First-principles data

At the SG4 level, Ga₅P₄Sb [R3m] (at 6 GPa) shows an average volume per atom of 20 A^3/atom.
At the MACE-MPA-0 (machine-learned potential) level, Zn₄Nb₃Hf [I4/mmm] shows an average volume per atom of 16 A^3/atom.
At the MACE-MPA-0 (machine-learned potential) level, HgAg₂SiOTe₃ [Cm] (remark: without LO-TO splitting) shows a highest-frequency Γ mode without LO–TO splitting of 876 cm^-1.
According to HSE06+D3, CuC₂N₃ [Cmcm] (-1% biaxial strain parallel to (001)) (remark: doubtful: two programs disagree under rVV10) has a lattice parameter c of 15.67 angstrom. Experiment gives CuC2N3 (Cmcm) a = 3.563, b = 6.111, c = 15.259 Å (293 K, powder X-ray diffraction, on the paper's own axes).
At the DFT-HSE06 level, MoSiGe [P3₂12] (at 3 GPa) shows a lowest Γ-point phonon frequency excluding acoustic modes (imaginary reported as negative) of 160.1 cm^-1.
According to DFT-HSE06, V7Cr [I4/mmm] (+1.5% biaxial strain in the (001) plane) has a near-Fermi-level density of states (DOS, window half-width ≈ 0.2 eV) of 1.143 states/eV per atom, a strain energy of 2.467 meV atom⁻¹ and a half-trace of the in-plane stress tensor (compression negative) of 1.516 GPa.
At the SevenNet-l3i5 (machine-learned potential) level, Ga2B2AsP3 [Pm] shows a Hill-averaged shear modulus GH of 53.39 GPa, an aggregate Young's modulus Y (VRH) of 136.9 GPa, a ν (Hill average) of 0.282, a Vickers hardness HV from an empirical formula of 8.061 GPa, a longitudinal wave velocity of the polycrystalline aggregate of 6.445 km/s and a vt (polycrystal) of 3.551 km/s.
According to MS0, Nb₂Si [I4/mcm] has a near-Fermi-level density of states (DOS, window half-width ≈ 0.2 eV) of 0.613 states/eV per atom.
At the r2SCAN+rVV10 level, VNi₂AgS₄ [P-42m] (under uniaxial strain of +2.4% in the [110] direction, other dimensions fixed) shows a net spin moment of 0.2 μ_B/atom.
According to DFT-PBEsol, MgLu2SiO6 [R-3] has a Hill-averaged shear modulus GH of 75.23 GPa, an aggregate Young's modulus Y (VRH) of 194.2 GPa, a c11 of 318.8 GPa, a c12 of 125.1 GPa and a c13 of 54.39 GPa.
According to DFT-HSE06, YCdRbCl₆ [P312] has an average volume per atom of 34 A^3/atom.
According to DFT-r2SCAN, L21 InPd₂Zr has an average volume per atom of 18 A^3/atom.